tetragonal Au2AgZn (#123), at 8 GPa by r2SCAN+SOC => volume 16 Å³ per atom
orthorhombic ordered Cd0.25Zn0.75S0.5Se0.5 (#38) by PET-OMAD-S (machine-learned potential) => volume 22 Å³ per atom
Sc3NiGa3Si2 (P-62m) by PBEsol => volume 16 Å³ per atom
monoclinic PbS (#11), at 3 GPa by HSE06 => volume 27 Å³ per atom [lab value: PbS (Fm-3m) at ambient pressure: volume 26.15 Å³/atom (diffraction)]
Cs2AuAs (Cmcm) by HSE06 => volume 38 Å³ per atom
monoclinic Pd3Ag2AuO6 (#10) by r²SCAN => volume 14 Å³ per atom
AgInSnTe2Se2 (P1) by HSE06 => volume 32 Å³ per atom
trigonal Bi4Sb2S3 (#164) by HSE06+D3(BJ) => volume 27 Å³ per atom
WN (P63mc) by PBEsol => volume 10 Å³ per atom [lab value: WN (P-6m2): volume 10.23 Å³/atom (diffraction)]
orthorhombic Si2CN4 (#41), -0.5% equibiaxial strain in (001) by SevenNet-0+D3(BJ) (machine-learned potential) => volume 13 Å³ per atom
rhombohedral CuPtF6 (#148) by PBEsol => volume 12 Å³ per atom [lab value: CuPtF6 (P-1): volume 12.28 Å³/atom (diffraction)]
tetragonal RhCu4 (#87) by r²SCAN => volume 12 Å³ per atom